Simulation summary

Task: estimate the GGA-PBE result for B2 TiFe.
Answer: total magnetic moment per atom 0.00 μB/atom

Task: estimate the rev-vdW-DF2 result for CeNi2Al3 [P6/mmm].
Answer: total magnetic moment per atom 0.00 μB/atom

Q: What does AM05 give for K2Mn(SO4)2·2H2O [P-1] (remark: in its own antiferromagnetic order)?
A: The total magnetic moment per atom is 0.00 μB/atom.

Q: What does BEEF-vdW give for GdPt2 [Fd-3m] (remark: in its own antiferromagnetic order)?
A: The total magnetic moment per atom is 0.00 μB/atom.
In experiments on it, the net moment is 2.33 μB/atom (roughly, by magnetic measurements).

Q: What does RPBE give for NaOsO3 [Pnma] (remark: in its own antiferromagnetic order)?
A: The total magnetic moment per atom is 0.00 μB/atom.

Q: What does rVV10 give for chalcopyrite MnGeP2 (remark: in its own antiferromagnetic order)?
A: The total magnetic moment per atom is 0.00 μB/atom.

Q: What does BEEF-vdW give for CsCeCdSe3 [Cmcm] (remark: in its own antiferromagnetic order)?
A: The total magnetic moment per atom is 0.00 μB/atom.

Task: estimate the r2SCAN-L result for Mo5Ge3 [P6_3/mcm].
Answer: total magnetic moment per atom 0.00 μB/atom

Task: estimate the revTPSS result for hcp Tb [P6_3/mmc] (remark: 4f moments left out).
Answer: total magnetic moment per atom 0.00 μB/atom
Experimentally, it has a saturation moment per atom of 9.3 μB (hcp).

Q: What does PBE+U give for MoBr3 [Pmmn] (remark: in its own antiferromagnetic order)?
A: The total magnetic moment per atom is 0.00 μB/atom.

Q: What does HSEsol give for monoclinic WO2 [P2_1/c]?
A: The total magnetic moment per atom is 0.00 μB/atom.

Task: estimate the rVV10 result for Mo3Sb7 [Im-3m].
Answer: total magnetic moment per atom 0.00 μB/atom